DFT results

Formula	Symmetry	Case	Functional	Remark	Result	measured
lanthana	P6/mmm	initial structure: P-62m	DFT (PBE)	-	static ε_r 22.7	La2O3 (hexagonal, P-3m1): static permittivity = 30
C1 N7 Ti8	Cmmm	+2% biaxial strain parallel to (001)	rSCAN	-	density of electronic states g(E) within roughly 0.4 eV on either side of the Fermi level 0.404 states/eV per atom	-
Pt1 S2 Se2 Zr1	P2/m	-	PBE+D3(BJ)	-	crystal density 6.609 g/cm^3; mean nearest-neighbour distance 2.496 angstrom; lattice constant a 5.888 angstrom; unit-cell edge length b 3.684 angstrom; c-axis lattice parameter 5.924 angstrom; cell angle beta (conventional cell) 96.36 deg	-
cubic perovskite PbMoO3	Pm-3m	at 2 GPa	PET-OMAD-S (machine-learned potential)	-	lowest ω_opt(Γ) (< 0 if imaginary) 41.06 cm⁻¹	-
Bi1 Cd3 P1	Cmme	-	DFT (PBEsol)	-	longest Bi bond length in the first coordination shell 3.281 angstrom	-
Fe3 O6 Te1	R-3	-	CHGNet 0.3.0 (machine-learned potential)	not the ground state; doubtful: it relaxed to a cell whose proportions differ from the given one's by over 8%	B_0 107 GPa	-
CuSnO2	P4mm	-	DFT-LDA	doubtful: it relaxed to a cell whose proportions differ from the given one's by over 8%	mean atomic volume 13.6 Å³ per atom	-
K2TaNbO6	P4/mmm	-	DFT-LDA	-	B_0 212 GPa	-
Bi2 Fe1 O6 Sc1	R3	-	PET-OMat-S (machine-learned potential)	not the ground state; without LO-TO splitting	highest phonon wavenumber at q = 0 (without LO–TO splitting) 632 cm⁻¹	-
Cd2 Hg1 Se3	I-4m2	-	DFT (PBEsol)	-	lowest ω_opt(Γ) (< 0 if imaginary) 26.74 cm⁻¹	-
cubic zirconium nitride	-	-	PW91	-	mean atomic volume 12.0 Å³ per atom	volume = 11.99 Å³/atom (diffraction)
Li1 Mn2 Na1 S4	Pm	-3% biaxial strain parallel to (001)	DFT (PBE)	-	lattice constant a 6.409 angstrom; unit-cell edge length b 3.770 angstrom; c-axis lattice parameter 6.941 angstrom; crystal density 2.654 g/cm^3; mean nearest-neighbour distance 2.298 angstrom; shortest center-to-vertex distance in the Li coordination polyhedron 2.316 angstrom	-
niobium nitride	I4_1md	-	DFT (PBEsol)	doubtful: the gap is so narrow that the bands may be inverted	harmonic mean of the directional hole effective masses 0.849 mₑ	-
Ge2 Pb1 Se4 Sn1	Pm	(001)-plane biaxial strain: +2.25%, cell clamped out of plane	DFT-LDA	-	harmonic mean of the directional hole effective masses 0.434 mₑ; strain energy E_s 7.694 meV per atom; average in-plane stress (tensile positive) 2.127 GPa	-
Au2 Br1 I1	Amm2	lattice parameters set to Au2ClI values	PBE+D3(BJ)	-	mean nearest-neighbour distance 2.600 angstrom; mean bond length between the Br site and its 2 nearest neighbours 2.565 angstrom	-
I1 P1 Pd1 Pt1	P3m1	-	SevenNet-0 (machine-learned potential)	-	lowest ω_opt(Γ) (< 0 if imaginary) -32.53 cm⁻¹	-